Calculated properties

crystal & symmetry & system & theory & remark & result & lab value \\
\hline
zinc-blende Si0.5Ge0.5 & - & - & r²SCAN & - & cell volume per atom 21 Å3/atom & - \\
PbSe & No. 63 & 2D sheet, 4 monolayers & PBE0@PBE & - & ionization potential (IP) 5.1 eV & - \\
PbBi & - & slab cut parallel to the (010) plane, thickness: approx. 13 Å, indexing: ordered cell, substitution: Sn for outermost Pb & GGA-PBEsol & - & average nearest-neighbor distance 3.230 Å; thickness excluding van der Waals radii 11.00 Å; distance from a substituted site to the nearest host atom in the film 3.302 Å & - \\
ordered W0.5Mo0.5S1.5Te0.5 & No. 6 & - & PET-OMat-S+D3(BJ) (machine-learned potential) & - & G_H 35.08 GPa; VRH Young's modulus 86.96 GPa; isotropic Poisson ratio (VRH) 0.239 & - \\
rutile CrO2 & P42/mnm & (001) surface, 7.3 Å film & GGA-PBE & - & average nearest-neighbor distance 1.783 Å; slab thickness between the outermost nuclei 6.524 Å; minimum distance between any two atoms 1.680 Å & - \\
ordered Ge0.5Si0.5CrTe3 & No. 146 & 2D sheet, 2 monolayers & DFT-LDA & - & largest single-site spin moment (m_max) 2.737 μB & - \\
(10-10) MgGeN2 surface & No. 166 & 4.3 Å slab & HSE03 & - & calculated VBM–CBM gap 0.0 eV & MgGeN2 (Pna21): band gap 4.28 eV (film, optical transmittance) \\
In2AsBi & - & Se substituting for As in a sheet, 25% Se & GGA-PBEsol & - & electronic DOS in a window of about ±0.4 eV centered on the Fermi energy 0.243 states/eV per atom & - \\
Bi3SbTe6 & Cm & sheet, 1 layer & DFT-LDA & - & electron affinity χ 4.5 eV & - \\
(11-20) ordered In0.25Ga0.75Sb surface & No. 160 & 4.5 Å slab & GGA-PBE & - & specific surface energy 0.3 J/m2 & - \\
Tl3AsSe2S & Cm & - & GGA-PBE & - & CBM effective mass 0.36 m_e & - \\
Cu6Br2FI3 & P31m & - & GGA-PBE & doubtful: it includes the strain energy of another functional's geometry & formation enthalpy -0.3 eV per atom & - \\
CuO & P42/mmc & (101) surface, 5.1 Å film & DFT-LDA & doubtful: it includes the strain energy of another functional's geometry & specific surface energy 0.8 J/m2 & - \\
RuNiSi4 & No. 123 & - & GGA-PBE & - & cell volume per atom 14 Å3/atom & - \\
Zr5Al2C3 & No. 166 & neutral V_C center (site 2 of 2), 30-site supercell, all Δμ = 0 relative to the elemental phases & GGA-PBEsol & - & defect formation enthalpy ΔH_f 3.1 eV & - \\
(11-20) ZnSiP2 surface & No. 156 & 7.6 Å slab & GGA-PBE & - & ionization potential (IP) 5.2 eV & - \\
LaIBr & No. 187 & - & PBE+D3(BJ) & doubtful & electronic DOS in a window of about ±0.4 eV centered on the Fermi energy 0.851 states/eV per atom & - \\
CeLaTe6 & No. 38 & 2D sheet, 1-layer & PBE+D3(BJ) & doubtful & electronic DOS in a window of about ±0.2 eV centered on the Fermi energy 0.707 states/eV per atom; spin polarization around the Fermi energy 56.36 % & - \\
ordered Sn0.75Ge0.25O2 & No. 121 & - & r²SCAN & doubtful: it includes the strain energy of another functional's geometry & formation enthalpy -1.7 eV per atom & - \\
Sr2HfTiO6 & Fm-3m & - & GGA-PBE & - & density 6.232 g/cm3; average nearest-neighbor distance 2.160 Å; unit-cell edge length a 8.094 Å; average distance from Ti to its 6 nearest neighbors 1.971 Å; average distance from Hf to its 6 nearest neighbors 2.076 Å & - \\
Pt3PdSi4 & No. 6 & neutral V_Pd center, 32-site supercell, all Δμ = 0 relative to the elemental phases & MACE-MPA-0 (machine-learned potential) & - & defect formation enthalpy ΔH_f 1.7 eV & - \\
normal spinel Zn2SnO4 & - & neutral V_Sn center, periodic cell with 28 atoms & r²SCAN & - & net spin magnetisation per cell 4.001 μB; largest single-site spin moment (m_max) 0.642 μB & - \\
HgSnN2 & R3m & (11-20) surface, 3.6 Å film & GGA-PBE & - & ionization potential (IP) 5.3 eV & - \\
(100) ordered W0.2Mo0.8 surface & No. 12 & 6.5 Å slab & GGA-PBE & - & electronic DOS in a window of about ±0.2 eV centered on the Fermi energy 1.075 states/eV per atom & - \\